chalcopyrite CdSiAs2 (I-42d) (+1% uniaxial strain along [001]) was studied in HSE06, where its unit-cell edge length a equals 5.893 Å, its lattice constant c equals 11.06 Å, its density equals 5.022 g/cm^3, its ⟨dNN⟩ equals 2.437 Å, its d_min(As–first shell) equals 2.366 Å and its largest As–ligand distance in the first coordination shell equals 2.650 Å. Experiment gives unstrained CdSiAs2 (chalcopyrite, I-42d) a = 5.884, c = 10.882 Å (298 K) and a density of 5.12 g/cm³ (X-ray density, X-ray diffraction).
Within PBEsol, YFe2Ge2 (I4/mmm) (+0.75% biaxial strain in the (001) plane) is found to have a unit-cell edge length a of 3.981 Å, a density of 7.385 g/cm^3, a ⟨dNN⟩ of 2.465 Å, a d_min(Fe–first shell) of 2.307 Å, a largest Fe–ligand distance in the first coordination shell of 2.307 Å and a strain along the (001) plane normal of -1.034 %. Measurements on unstrained YFe2Ge2 (ThCr2Si2-type tetragonal, I4/mmm) find a = 3.968, c = 10.463 Å (X-ray powder diffraction refinement).
ordered Mg0.25Hg0.5Zn0.25S (R3m) was studied in PBEsol, where its unit-cell edge length a equals 4.025 Å, its lattice constant c equals 39.50 Å, its density equals 5.566 g/cm^3 and its ⟨dNN⟩ equals 2.426 Å.
ordered In0.8Ga0.2N (I-4) was studied in r2SCAN, where its unit-cell edge length a equals 7.733 Å, its lattice constant c equals 4.902 Å, its density equals 6.787 g/cm^3, its ⟨dNN⟩ equals 2.057 Å, its d_min(N–first shell) equals 1.964 Å and its largest N–ligand distance in the first coordination shell equals 2.167 Å.
Within r2SCAN, triclinic CuWO4 (+2.4% biaxial strain in the (001) plane) is found to have a unit-cell edge length a of 4.804 Å, a unit-cell parameter b of 5.014 Å, a lattice constant c of 5.755 Å, a density of 7.554 g/cm^3, a ⟨dNN⟩ of 1.856 Å and a d_min(W–first shell) of 1.790 Å. When CuWO4 (triclinic cuproscheelite, P-1) is measured, a = 4.709, b = 5.845, c = 4.884 Å (powder x-ray diffraction, on the paper's own axes). When unstrained CuWO4 (P-1) is measured, the density is 7.5 g/cm³ (298 K).
Within HSE06+D3, monoclinic benzene (C6H6) (at 4 GPa) is found to have a unit-cell edge length a of 5.190 Å, a unit-cell parameter b of 5.158 Å, a lattice constant c of 7.233 Å, a density of 1.418 g/cm^3, a ⟨dNN⟩ of 1.079 Å and a d_min(C–first shell) of 1.079 Å.
Within HSE06+D3, C10H6S2 (P-1) (at 1 GPa) is found to have a unit-cell edge length a of 5.662 Å, a unit-cell parameter b of 7.469 Å, a lattice constant c of 9.424 Å, a density of 1.632 g/cm^3, a ⟨dNN⟩ of 1.219 Å and a d_min(S–first shell) of 1.716 Å.
ordered Ga1.5Al1.5N2P (P3m1) (-3% uniaxial strain along [11-20]) was studied in r2SCAN, where its unit-cell edge length a equals 3.349 Å, its lattice constant c equals 16.82 Å, its density equals 4.233 g/cm^3, its ⟨dNN⟩ equals 1.997 Å, its d_min(Ga–first shell) equals 1.973 Å and its largest Ga–ligand distance in the first coordination shell equals 2.208 Å.
TlF (Fm-3m) was studied in r2SCAN, where its unit-cell edge length a equals 5.560 Å, its density equals 8.633 g/cm^3 and its ⟨dNN⟩ equals 2.780 Å. Measurements on TlF (Pbcm) find a density of 8.23 g/cm³ (277 K).
Within HSE06, Cs2CoSeSF (Cm) (+1% uniaxial strain along [11-20]) is found to have a unit-cell edge length a of 6.522 Å, a unit-cell parameter b of 3.742 Å, a lattice constant c of 11.50 Å, a density of 5.383 g/cm^3, a ⟨dNN⟩ of 2.662 Å and a d_min(Co–first shell) of 2.402 Å.
Within r2SCAN, Fe13Ga3 (Amm2) (at 2.5 GPa) is found to have a unit-cell edge length a of 8.142 Å, a unit-cell parameter b of 5.671 Å, a lattice constant c of 8.246 Å, a density of 8.156 g/cm^3, a ⟨dNN⟩ of 2.460 Å and a d_min(Fe–first shell) of 2.449 Å.
Within r2SCAN, InGaSb2 (P4/mmm) is found to have a unit-cell edge length a of 4.188 Å, a lattice constant c of 5.955 Å, a density of 6.807 g/cm^3, a ⟨dNN⟩ of 2.961 Å, a d_min(Sb–first shell) of 2.961 Å and a largest Sb–ligand distance in the first coordination shell of 2.977 Å.
Within PBEsol, Mo3Co3Cu (R3m) is found to have a unit-cell edge length a of 2.639 Å, a lattice constant c of 44.55 Å, a density of 9.797 g/cm^3, a ⟨dNN⟩ of 2.547 Å, a d_min(Mo–first shell) of 2.540 Å and a largest Mo–ligand distance in the first coordination shell of 2.934 Å.
Within PBEsol, fcc Ir (Fm-3m) is found to have a unit-cell edge length a of 3.834 Å, a density of 22.65 g/cm^3 and a ⟨dNN⟩ of 2.711 Å. As measured, it has a = 3.8 Å (fcc, X-ray diffraction) and a density of 22.56 g/cm³ (fcc, 293.15 K).
CaCrF6 (R-3) was studied in r2SCAN (remark: doubtful), where its unit-cell edge length a equals 5.277 Å. Experimentally, it has a = 5.336, c = 14.153 Å.
Within r2SCAN+rVV10, PbSnO3 (Fd-3m) is found to have a unit-cell edge length a of 10.61 Å, a density of 8.327 g/cm^3, a ⟨dNN⟩ of 2.167 Å and a shortest Pb nearest-neighbor distance of 2.598 Å. As measured, PbSnO3 (Fd-3m) has a = 10.719 Å (diffraction). As measured, PbSnO3 (phase not stated) has a density of 8.1 g/cm³.